First-principles data

alpha-silicon nitride (P31c) (+1.5% uniaxial strain along [1-100]) was studied in HSE06@PBE, where its calculated smallest direct gap equals 6.039 eV. In the lab, unstrained Si3N4 (P31c) shows an optical gap of 5.6 eV (powder, diffuse reflectance edge).
β-quartz silica was studied in revPBE, where its calculated smallest direct gap equals 6.027 eV. Measurements on SiO2 (P42/mnm) find an optical gap of 8.75 eV (single crystal, 290 K, optical absorption threshold).
ordered In0.75Ga0.25Se (P3m1) was studied in GW (G₀W₀@PBEsol), where its calculated smallest direct gap equals 0.872 eV.
Cu2S (Pn-3m) (-3% biaxial strain in the (001) plane) was studied in LDA, where its calculated smallest direct gap equals 1.013 eV. As measured, Cu2S (γ (chalcocite), P21/c) has a smallest direct gap of 1.7 eV (film, 300 K, transmission and reflection).
Within GW (G₀W₀@PBE), AsCl3 (R-3) (at 1 GPa) is found to have a calculated smallest direct gap of 5.509 eV.
TiS3 (titanium trisulfide) (P2_1/m) (-1.5% biaxial strain in the (001) plane) was studied in GFN1-xTB (tight binding), where its calculated smallest direct gap equals 0.689 eV. As measured, unstrained TiS3 (P21/m) has a band gap of 0.9 eV (77 K, photocurrent spectroscopy).
HfSn3S8 (R-3m) was studied in r2SCAN, where its calculated smallest direct gap equals 1.116 eV.
ordered Ge0.5Si0.5O2 (P2_1) (+1.5% uniaxial strain along [100]) was studied in HSE06@PBE, where its calculated smallest direct gap equals 6.094 eV.
Na2TaNbO6 (R3) (+3% biaxial strain in the (0001) plane) was studied in PBEsol, where its calculated smallest direct gap equals 2.595 eV.
A two-dimensional (2D) nanosheet of HfZrTiSe6 (+0.75% biaxial strain in its plane) was studied in HSE06, where its calculated smallest direct gap equals 1.391 eV.
Within HSE06@PBE, In2PAs (F-43m) (-2.4% biaxial strain in the (001) plane, other dimensions held) is found to have a calculated smallest direct gap of 1.049 eV.
Zn2Sc3AlO8 (R-3m) was studied in PBEsol, where its calculated smallest direct gap equals 3.269 eV.
Within SCAN, Cs2RbPb3I9 (P-3m1) is found to have a calculated smallest direct gap of 1.614 eV.
CsRbF2 (P4/mmm) was studied in HSE06@PBE, where its calculated smallest direct gap equals 7.345 eV.
antifluorite Rb2Se (Fm-3m) was studied in GW (G₀W₀@PBE), where its calculated smallest direct gap equals 3.757 eV.
zinc-blende gallium arsenide (F-43m) (-1% uniaxial strain along [111]) was studied in GW (G₀W₀@PBE), where its calculated smallest direct gap equals 0.970 eV. When unstrained GaAs (zincblende, F-43m) is measured, the band gap is 1.42 eV (300 K, spectroscopic ellipsometry).
Within PBE0@PBE, ordered In0.5Ga0.5Se (P-6m2) is found to have a calculated smallest direct gap of 1.813 eV.
PbHfN2 (P4/nmm) (on the lattice of PbTiN2) was studied in r2SCAN, where its calculated smallest direct gap equals 1.035 eV.
Within PBE0, beta-tin nitride is found to have a calculated smallest direct gap of 2.097 eV. Measurements on Sn3N4 (γ, spinel, Fd-3m) find a band gap of 1.55 eV.
AlNbO4 (Cmmm) (+2% uniaxial strain along [001]) was studied in LDA (VWN), where its calculated smallest direct gap equals 1.508 eV.
Within PBE, SnZnO2 (P4mm) (at 6 GPa) is found to have a calculated smallest direct gap of 1.285 eV.
Within HSE06@PBE, Li2BiAsF12 (P-1) (+1% uniaxial strain along [001], other dimensions held) is found to have a calculated smallest direct gap of 4.894 eV.
Within PBE, MgTlH3 (Pm-3m) (+2% biaxial strain in the (110) plane) is found to have a calculated smallest direct gap of 2.975 eV.
Within HSEsol, cubic gallium phosphide is found to have a calculated smallest direct gap of 2.446 eV. Experimentally, it has a smallest direct gap of 2.76 eV (300 K).
PdSeO4 (palladium selenate) (C2/c) (+2.4% shear strain between [100] and [010]) was studied in PBE0@PBE, where its calculated smallest direct gap equals 4.036 eV.
6H-zinc sulfide (P6_3mc) (started as P63mc (form 2)) was studied in PBE0, where its calculated smallest direct gap equals 4.184 eV. When it is measured, the band gap is 3.84 eV (6H).
ordered In0.2Ga0.8N (I-4m2) was studied in HSE06, where its calculated smallest direct gap equals 2.201 eV. Measurements on In0.2Ga0.8N (alloy, P63mc) find a band gap of 2.66 eV (film, 45 nm, band-edge photoluminescence peak).
Within LDA, a two-dimensional (2D) nanosheet of Li4OI2 (+2.25% biaxial strain in its plane) is found to have a calculated smallest direct gap of 4.463 eV.
K2SnCl6 (P21/c) (+2.4% biaxial strain in the (010) plane) was studied in HSE06@PBE, where its calculated smallest direct gap equals 4.257 eV.
chalcopyrite copper gallium diselenide (+1% uniaxial strain along [001]) was studied in HSE06, where its calculated smallest direct gap equals 1.358 eV. Experimentally, unstrained CuGaSe2 (chalcopyrite, I-42d) has a band gap of 1.68 eV.
Within HSE06@PBE, ordered WS0.5Se1.5 (P-6m2) is found to have a calculated smallest direct gap of 1.534 eV.
Within HSE06@PBE, cassiterite (tin dioxide) is found to have a calculated smallest direct gap of 2.716 eV. Measurements on it find a band gap of 3.6 eV (bulk).